Calculations on Ga$_{5}$Zr$_{3}$ (#47) (lattice fixed to that of Ti$_{3}$Ga$_{5}$) with PET-MAD-S 1.6 (machine-learned potential) yield a wavenumber of the lowest-lying optical phonon at the Brillouin zone centre (negative if imaginary) of 111.7 cm^-1. With HSE06, we obtain for La$_{2}$GeMoO$_{8}$ (#82) a lattice parameter along the a axis of 5.282 Å, a unit-cell parameter c of 11.70 Å, a calculated density of 5.847 g/cm^3 and a mean nearest-neighbour distance of 1.892 Å. With r²SCAN+D3(BJ)-ATM, we obtain for Li2AcBS4 (I-42m) a harmonic mean of the directional hole effective masses of 0.780 m0. Calculations on cubic MgRbCl$_{3}$ with PET-OMAD-S (machine-learned potential) yield an atomic volume of 24.6 Å^3/atom. When MgRbCl3 (P63/mmc) is measured, the volume is 25.54 Å³/atom (diffraction).